| crystal | symmetry | case | method | result | measured |
|---|---|---|---|---|---|
| Sr₃In(BO₃)₃ | R3̄ | - | r2SCAN | shear modulus G 47 GPa; tensile modulus 119 GPa | - |
| monostrontium ruthenate | C2/c | - | r2SCAN | largest atom-resolved magnetic moment 1.18 μB; saturation magnetic polarisation Js 0.37 T; magnitude of the spin polarisation P at the Fermi energy 100 %; magnetic energy difference ΔE = E_other − EFM (lowest-energy other order) 23 meV per magnetic atom | SrRuO3 (orthorhombic, Pnma): saturation magnetisation = 0.25 T (0 K); SrRuO3 (perovskite, Pnma): ordered moment = 1.4 μB (for Ru, neutron diffraction) |
| Sc3BiSb2 | P63/mmc | - | r2SCAN | E_f -1.03 eV/atom | - |
| (BF₃)(CF₄)₂(SeF₄) | P1 | (1 0 0) surface | r2SCAN+D4 | surface formation energy 0.07 J/m2 | - |
| CaDyTiNbO₄N₂ | Pc | - | MS2 | ρ_calc 6.15 g/cm³ | - |
| LiAlGe₅ | C2 | - | r2SCAN+rVV10 | atomic volume 22.0 Å3/atom | - |
| Sc3V5N | P4/mmm | - | r2SCAN | E_f -0.41 eV/atom | - |
| Be₂Mn₂Al₃Rh₅Se₁₆ | P2/m | - | r2SCAN | largest atom-resolved magnetic moment 4.17 μB; magnetic energy difference ΔE = E_other − EFM (lowest-energy other order) -19 meV per magnetic atom | - |
| chalcopyrite cadmium germanium diarsenide | - | - | HSE06 | theoretical bandgap 0.44 eV | band gap = 0.57 eV |
| beryllium monoxide | Pnma | - | HSE06 | theoretical smallest direct gap 9.09 eV | BeO (P63mc): band gap = 10.6 eV |
| Sr3YO4 | C2/m | - | r2SCAN+rVV10 | atomic volume 15.9 Å3/atom | - |
| Tl₂InGaTe₄ | C2/c | - | r2SCAN+rVV10 | atomic volume 34.5 Å3/atom | - |
| layered perovskite calcium pyroniobate | P2₁ | - | r2SCAN | lattice thermal conductivity along the a axis at 300 K from the Boltzmann transport equation with r2SCAN 3.11 W/(m·K); κL along b at 300 K (r2SCAN, phonon BTE) 2.38 W/(m·K); lattice thermal conductivity along the c axis at 300 K (BTE, r2SCAN) 1.68 W/(m·K); phonon MFP at 50% of cumulative κL at 300 K from the Boltzmann transport equation with r2SCAN 20.8 nm; mean κ_lat at 300 K with no phonon–isotope scattering (r2SCAN phonon BTE) 2.38 W/(m·K); relative weight of four-phonon processes in the scattering of heat-conducting phonons at 300 K (r2SCAN Boltzmann transport) 6.8 % | - |
| Be2TeSe | Pna21 | (210) surface | r2SCAN | surface formation energy 0.42 J/m2 | - |
| Ag₂ZnGeTe₄ | I4̄ | temperature: 900, bands: hse06, carriers: holes, doping: 19 | strained cells' levels (r2SCAN, without spin-orbit coupling) | deformation potential E_def of the valence band 3.0 eV | - |
| platinum ditelluride | R3̄m | - | r2SCAN+rVV10 | atomic volume 27.1 Å3/atom | PtTe2 (P-3m1): volume = 24.43 Å³/atom (diffraction) |
| Na₄Li₈Sn₃Sb | R3m | - | r2SCAN | atomic volume 20.7 Å3/atom | - |
| Ca₂Sb | I4/mmm | - | r2SCAN | ρ_calc 3.54 g/cm³; energy relative to the most stable decomposition products -3 meV atom⁻¹; atomization energy per atom 3.30 eV/atom | Ca2Sb (I4mm): density = 3.65 g/cm³ (single crystal) |
| PdCu₄Cd₄In | R3m | - | r2SCAN | intermediate-to-maximum principal plasma frequency ratio 1; total solar absorptance of a smooth, flat surface 22 %; T_vis (daylight, 10 nm thick film) 43 %; −ε′/ε″ (633 nm) 1.45; reflectivity at 633 nm 69 %; difference in %R between polarizations (λ = 633 nm) 1 points | - |
| Ba₂HfTiO₆ | Fm3̄m | - | r2SCAN | ρ_calc 7.29 g/cm³; energy relative to the most stable decomposition products 5 meV atom⁻¹; atomization energy per atom 6.74 eV/atom | - |
| Hf₃Bi | I4̄ | - | r2SCAN | ρ_calc 13.38 g/cm³; energy relative to the most stable decomposition products 4 meV atom⁻¹; atomization energy per atom 5.55 eV/atom; DOS at EF 0.60 per eV per atom | - |
| Zr5Cu4 | I4/mmm | - | r2SCAN | signed spin polarisation of the current (majority +, minority −) 0.00 %; minimum plasma frequency over all directions 1.21 eV; largest plasma energy ħω_p along any direction 3.76 eV; bulk resistivity times mean free path, ρ0λ 18.7 10⁻¹⁶ Ω m²; ρ0λ along the optimal transport axis 13.3 10⁻¹⁶ Ω m²; (ρλ)_max (worst axis) 99.5 10⁻¹⁶ Ω m² | - |
| Zn₂BiSb₃ | P4₁ | - | r2SCAN+rVV10 | shear modulus G 22 GPa; tensile modulus 56 GPa | - |
| disodium dimolybdate | C2/m | - | HSE06 | E_f -2.03 eV/atom | Na2Mo2O7 (orthorhombic, Cmce): formation enthalpy = -2361 kJ/mol, or -2.2246 eV/atom (298 K) |